Computed values

[PBEsol+U] rock-salt erbium phosphide: largest local magnetic moment (spin contribution) = 2.804 Bohr magnetons [measured: ordered moment 5.7 μB (powder, for Er, neutron diffraction)]
[LDA] tungsten molybdenum sulfide WMoS₄ (space group No. 164), Bi at the Mo position, substitution level 1/8: largest local magnetic moment (spin contribution) = 0.174 Bohr magnetons
[rev-vdW-DF2] NiV2O6 (space group C2/m), sheet, 2 layers: largest local magnetic moment (spin contribution) = 1.476 Bohr magnetons
[PBEsol] sodium manganese dioxide (NaMnO₂) (space group No. 2): largest local magnetic moment (spin contribution) = 3.462 Bohr magnetons [measured: ordered moment 2.92 μB (for Mn, neutron powder diffraction)]